DFT results

We ran r²SCAN on rhombohedral Fe₅Co₂ (space group R3̄m) and found that its mass per unit volume is 8.19 g/cm^3, its formation energy ΔE_cp relative to the most competing phases is -2 meV/atom, its cohesive energy (E_coh) is 4.83 eV/atom and its electronic density of states at the Fermi level N(E_F) is 0.29 per eV per atom.
When MgCd7Te16 (space group P-4) is calculated with phonons at Γ and the response to a field (r2SCAN+rVV10), the ε_s (AMSET input) is 12.5 and the ħω_po is 16 meV.
When cubic ZnHf₄Se₈ (space group F4̄3m) is calculated with r2SCAN+rVV10, the formation energy is -1.4 eV/atom.
We ran r²SCAN on ZnCo3S4 (space group P3m1) (remark: without scattering by spins) and found that its κ_L along a at room temperature (BTE, r2SCAN) is 38.77 W/(m K), its b-axis lattice thermal conductivity at room temperature from the Boltzmann transport equation with r2SCAN is 38.77 W/(m K), its r2SCAN BTE lattice thermal conductivity along c at room temperature is 33.20 W/(m K), its mean κ_lat at room temperature with no phonon–isotope scattering (r2SCAN phonon BTE) is 38.39 W/(m K) and its lattice contribution to the thermal conductivity at room temperature, maximized over direction (Boltzmann equation, r2SCAN functional) is 38.77 W/(m K).
When monoclinic AuAsTe (space group C2/c) (temperature: 300, bands: hse06, carriers: holes, doping: 19) is calculated with AMSET without the carriers' screening of phonons (r2SCAN's bands fitted to HSE06's, with spin-orbit coupling), the Fröhlich scattering rate for holes in the pristine material at room temperature is 2.9 per ps and the Seebeck coefficient calculated with AMSET at room temperature and a hole concentration of 10¹⁹ cm⁻³ is 284 μV K⁻¹.
When rhombohedral Cu₃FeTa₃O₁₂ (space group R3̄) (temperature: 300) is calculated with Boltzmann equation in the hybrid HSE06 (remark: without scattering by spins), the average lattice thermal conductivity at room temperature (HSE06) is 8.65 W/(m K), the LTC in the most thermally resistive direction at room temperature from the phonon Boltzmann equation at the HSE06 level is 8.18 W/(m K) and the ratio of maximum to minimum directional lattice thermal conductivity at room temperature from the Boltzmann transport equation with HSE06 is 1.17.
We ran Boltzmann transport at a constant relaxation time (r2SCAN's bands fitted to HSE06's, with spin-orbit coupling) on monoclinic CsCuHfTe₃ (space group P2₁/m) (temperature: 600, bands: hse06) and found that its Seebeck coefficient S at 600 K and zero doping is 45 μV K⁻¹.
When orthorhombic LuPd₂Ag₂ (space group Cmmm) is calculated with r²SCAN, the formation energy is -0.6 eV/atom.
When HfVMo (space group Imma) is calculated with r²SCAN, the formation energy is -0.1 eV/atom.
When the tetragonal ScAgCd (103) surface (space group I4mm) is calculated with r2SCAN+rVV10, the surface energy is 1.3 J/m^2.
When the monoclinic Ag₃SnGe₃SiP₆ (010) surface (space group Cm) is calculated with r2SCAN+rVV10, the surface energy is 1.1 J/m^2.
We ran r2SCAN+rVV10 on chalcopyrite InGaP₂ (space group I4̄2d) and found that its modulus of elasticity in shear is 44 GPa and its E is 112 GPa.
When orthorhombic K₂Li₂Ba₄Ag₄Po₃Te₉ (space group Imm2) is calculated with r2SCAN+rVV10, the atomic volume is 31 Å3/atom.
We ran r²SCAN on trigonal AlSi₃C₃N (space group P3m1) and found that its atomic volume is 10 Å3/atom.
Measurements on MgSe (Fm-3m) find a bulk modulus of 62.8 GPa (powder, energy-dispersive X-ray diffraction under pressure). We ran r²SCAN on zinc-blende MgSe (space group F-43m) and found that its bulk modulus B is 50 GPa.
We ran HSE on Al4SeS5 (space group C2) and found that its net magnetization is 0.0 Bohr magnetons per atom.
When orthorhombic Cs₂CuNbTe₄ (space group Fddd) is calculated with HSE, the calculated E_g (direct) is 1.83 eV and the calculated E_g (with SOC) is 1.40 eV.
When monoclinic Y₂Sn₃Te₆ (space group C2/m) is calculated with HSE, the calculated bandgap is 0.7 eV.
We ran r²SCAN on the orthorhombic Mg₂HgCdS₄ (100) surface (space group Pmn2₁) and found that its surface energy is 0.5 J/m^2.
When orthorhombic Ag₈BrCl (space group Amm2) is calculated with rev-vdW-DF2, the atomic volume is 20 Å3/atom.
When rhombohedral Sn₃GeS₄ (space group R3) is calculated with r2SCANh, of the electrons alone, at long wavelengths, the refractive index (RI) is 3.035 and the double refraction is 0.023.
We ran r²SCAN on monoclinic ScGaO₃ (space group C2/m) and found that its mass per unit volume is 4.59 g/cm^3, its formation energy ΔE_cp relative to the most competing phases is 0 meV/atom and its cohesive energy (E_coh) is 6.05 eV/atom.
We ran phonons alone in r2SCAN, at 300 K on Pd5CuCd3 (space group I4mm) (spin-orbit: if heavy) and found that its phonon-limited electrical resistivity at room temperature (r2SCAN, including any spin-orbit correction) is 3.53 μΩ·cm and its electron MFP at room temperature (r²SCAN, incl. SOC correction if any) is 37.3 nm.
When monoclinic TiSi₂O₆ (space group C2/c) is calculated with r²SCAN, the κ_L along a at room temperature (BTE, r2SCAN) is 9.00 W/(m K), the b-axis lattice thermal conductivity at room temperature from the Boltzmann transport equation with r2SCAN is 9.04 W/(m K), the r2SCAN BTE lattice thermal conductivity along c at room temperature is 13.99 W/(m K), the phonon mean-free-path at a normalised accumulated thermal conductivity of 0.5 at room temperature (Peierls–Boltzmann equation, r²SCAN) is 33.0 nm, the mean κ_lat at room temperature with no phonon–isotope scattering (r2SCAN phonon BTE) is 10.72 W/(m K) and the 4ph scattering rate Γ_4ph normalised by the total rate for heat-carrying modes at room temperature (BTE with r2SCAN force constants) is 11.3 %.